First-principles data

HSE06 run on Rb2LiIrBr6 (P-3m1) (remark: doubtful) finished: hole conductivity effective mass (directional harmonic mean) = 2.138 mₑ
r2SCAN run on Al7P4SbAs2 (P1) finished: hole conductivity effective mass (directional harmonic mean) = 0.337 mₑ, maximum zone-centre phonon frequency ω_max of the modelled cell = 427.3 1/cm, energy relative to the composition-weighted average of Al7P4Sb3 and Al7P4As3 in their R3 forms = 5.809 meV/atom
rVV10 run on LiAgTeBr6 (R3) (remark: doubtful) finished: hole conductivity effective mass (directional harmonic mean) = 2.144 mₑ
PBEsol+D3 run on CaZn2Si2 (I4/mmm) finished: average volume per atom = 17.1 A^3/atom
r²SCAN+D3(BJ) run on ReMoS3Te (P3m1) finished: calculated VBM–CBM gap = 0.00 eV
GLLB-SC run on GaPSSe3 (P1) finished: calculated minimum direct energy gap = 3.334 eV
MACE-MPA-0 (machine-learned potential) run on palladium diphosphide (PdP2) (C2/c), -1.6% strain applied along the [001] axis finished: strain energy E_s = 3.848 meV/atom, uniaxial tensile stress (negative in compression) = -4.538 GPa
SOGGA run on Na5H4Cl (Immm) (remark: without LO-TO splitting) finished: maximum zone-center phonon frequency (no LO-TO splitting) = 826 1/cm
r2SCAN run on ZnIr2S4 (Fd-3m) finished: electron band mass = 0.34 mₑ
TM run on K2PtO2 (Cmc2_1) (remark: doubtful) finished: electron band mass = 1.63 mₑ
HSE06 run on LaInGa (P3m1) finished: θ_D from the mean sound velocity = 286.5 K
PBEsol run on BaYAgS2Te (Cmcm) (remark: doubtful) finished: hole conductivity effective mass (directional harmonic mean) = 0.411 mₑ
PBEsol run on Co3Cd2B2 (Cmmm) finished: K_0 = 159 GPa
MACE-MPA-0 (machine-learned potential) run on KNa3S4O10 (Pm) (remark: doubtful: it relaxed to a cell whose proportions differ from the given one's by over 8%) finished: maximum zone-centre phonon frequency ω_max of the modelled cell = 1118 1/cm, energy relative to the composition-weighted average of K2S2O5 and Na2S2O5 in their P21/m forms = 16.08 meV/atom
PBEsol run on CdO (Fm-3m), -2.25% biaxial strain in the (110) plane, other dimensions held finished: calculated VBM–CBM gap = 0.00 eV [lab value: CdO (Fm-3m): optical gap 2.29 eV (polycrystal, direct, Burstein-shifted, electron concentration 0.9 to 1.6e20 cm-3, photocurrent quantum yield spectra)]
N12 run on Co2NiCu3Sn6 (R-3), under 4 GPa finished: average volume per atom = 16.7 A^3/atom
LDA run on InAsS (P2_1/m) finished: ΔE_f = -0.40 eV per atom
PBEsol run on LuNi2Si2 (I4/mmm), -2% uniaxial strain along [100] finished: lowest Γ-point phonon frequency excluding acoustic modes (imaginary reported as negative) = 142.5 1/cm
SCAN+rVV10 run on CuPt3 (P4/mmm) (remark: doubtful) finished: mean density of states in a window of roughly ±0.2 eV centred on E_F = 1.205 states/eV per atom, Fermi-surface average of v_F = 3.901 10⁵ m/s
PBEsol run on Y2SiTe (P4/mmm) finished: θ_D from the mean sound velocity = 294.6 K
PET-OMAD-S (machine-learned potential) run on RbMgAsCl6 (P312) finished: average volume per atom = 29.4 A^3/atom
rVV10 run on Sn3Se4Te2 (P-3m1) finished: ΔE_f = -0.21 eV per atom
LDA run on 1T-vanadium diselenide, +0.8% (0001) biaxial strain finished: mean density of states in a window of roughly ±0.2 eV centred on E_F = 0.825 states/eV per atom, Fermi-surface average of v_F = 2.626 10⁵ m/s, spin polarization around the Fermi energy = 0.94 %, highest spin moment of any atom = 0.364 Bohr magnetons, strain energy E_s = 1.034 meV/atom, average in-plane stress (tensile positive) = 1.313 GPa
PBEsol run on W2Cr3Fe (Amm2) finished: average volume per atom = 12.7 A^3/atom
HSE06 run on Y2AgSn (Fm-3m) finished: ΔE_f = -0.60 eV per atom
evGW0@r²SCAN run on Pb6HfO8 (Fm-3m) finished: calculated minimum direct energy gap = 0.333 eV
r²SCANh run on K2CaMg2Te4 (C2/m) finished: calculated VBM–CBM gap = 3.03 eV
PBEsol run on Sn7Si5C2 (R3m) finished: mean density of states in a window of roughly ±0.4 eV centred on E_F = 0.393 states/eV per atom
PET-MAD-S 1.6 (machine-learned potential) run on Zn2CdAl2 (I4/mmm) finished: Voigt–Reuss–Hill shear modulus = 12.81 GPa, VRH-averaged elastic modulus E = 36.19 GPa, second-order elastic constant C11 = 81.07 GPa, second-order elastic constant C12 = 71.49 GPa, second-order elastic constant C13 = 47.03 GPa, second-order elastic constant C33 = 129.4 GPa
PBEsol run on W2IrRh (Cmmm) finished: average volume per atom = 14.6 A^3/atom
r2SCAN run on Zr2PdNi3Al2 (P3m1) finished: average volume per atom = 15.1 A^3/atom
optPBE-vdW run on CuCrO2 (Cmcm) finished: highest spin moment of any atom = 2.734 Bohr magnetons [lab value: CuCrO2 (R-3m): ordered moment 2.8 μB (single crystal, for Cr, 5 K, neutron diffraction)]